crystal	space group	case	experiment	method	remark	volume [Å³ per atom]
HfNiSi (hafnium nickel silicide)	F-43m	at 2 GPa	-	PBE	-	16.1
InBN2	P-4m2	-1% biaxial strain in the (001) plane	-	r2SCAN	-	9.9
InAs (indium arsenide)	-	-	volume 27.79 Å³/atom (diffraction)	LDA	-	27.3
LiNi2Si	Fm-3m	-	-	PBEsol	-	10.3
B3N2P	I-4m2	-	-	PBE	-	7.7
B11 ZrAg	P4/nmm	at 3 GPa	ZrAg (P4/nmm) at ambient pressure: volume 19.85 Å³/atom (diffraction)	MEAM (force field)	-	19.4
WGeC2	P-4m2	-	-	SCAN	-	12.8
cristobalite-type BPO4	I-4	-	volume 10.38 Å³/atom (diffraction)	PBE	-	10.9
Li4Cl3F	Pm-3m	-	-	PBEsol	-	14.5
Rb	Im-3m	at 4.5 GPa	Rb (Im-3m) at ambient pressure: volume 88.70 Å³/atom (90 K, diffraction)	PBEsol	-	49.2
CaMg2As2 (calcium magnesium arsenide)	P-3m1	at 3 GPa	CaMg2As2 (P-3m1) at ambient pressure: volume 23.26 Å³/atom (diffraction)	PET-OMat-S (machine-learned potential)	-	22.5
alpha-GeTe	-	at 0.5 GPa	GeTe (Fm-3m) at ambient pressure: volume 27.27 Å³/atom (diffraction)	MACE-MPA-0 (machine-learned potential)	-	28.1
AuGa2 intermetallic	Fm-3m	+3% uniaxial strain along [001]	unstrained AuGa2 (Fm-3m): volume 18.57 Å³/atom (diffraction)	PBE	-	19.9
AuCu3-type LaBi3	-	-	-	r2SCAN	-	31.5
zinc-blende ZnS	F-43m	+1% biaxial strain in the (001) plane	unstrained ZnS (F-43m): volume 19.78 Å³/atom (diffraction)	PBEsol	-	19.3
cooperite (PtS)	-	-	volume 18.36 Å³/atom (diffraction)	LDA	-	17.9
TaIrNiAl	P4mm	-	-	r2SCAN	-	13.8
V	Im-3m	-	volume 13.86 Å³/atom (diffraction)	PBEsol	-	13.0
SrCaZnN2 (strontium calcium zinc nitride)	Cmcm	-	-	PBEsol	-	17.2
InAlP2 (indium aluminum phosphide)	P-4m2	-	-	PBE+D3(BJ)	-	23.0
GeSi3	P-4m2	+2.4% biaxial strain in the (110) plane	-	r2SCAN	-	21.3
rock-salt BaSe	Fm-3m	+1.5% biaxial strain in the (001) plane	unstrained BaSe (Fm-3m): volume 35.94 Å³/atom (diffraction)	PET-MAD-S 1.6+D3(BJ) (machine-learned potential)	-	36.9
Sc2In intermetallic	P63/mmc	-	-	vdW-DF-cx	-	22.6
hexagonal La2O3	P-3m1	-	La2O3 (Ia-3): volume 18.62 Å³/atom (diffraction)	PET-OMAD-S (machine-learned potential)	doubtful: it relaxed to a cell whose proportions differ from the given one's by over 8%	15.8
NbMo3 intermetallic	Cmmm	-	-	PBE	-	16.3
GeO2	I41/amd	-	GeO2 (P42/mnm): volume 9.26 Å³/atom (diffraction)	PET-OMat-S+D3(BJ) (machine-learned potential)	-	10.7
Mg2SnSSe2	I4mm	-	-	PBEsol	-	21.8
AlBN2	P-4m2	-	-	PET-OMAD-S (machine-learned potential)	-	8.1
TaNbWC3 (tantalum niobium tungsten carbide)	I4mm	-	-	PET-OMAD-S (machine-learned potential)	-	10.7
WNbC2	Imm2	-	-	PBEsol	-	10.8
rock-salt ZrN	Fm-3m	-	volume 11.99 Å³/atom (diffraction)	PBE	-	12.1
tetragonal rutile SnO2	-	-1.6% biaxial strain in the (001) plane	unstrained SnO2 (P42/mnm): volume 11.92 Å³/atom (diffraction)	LDA	-	11.5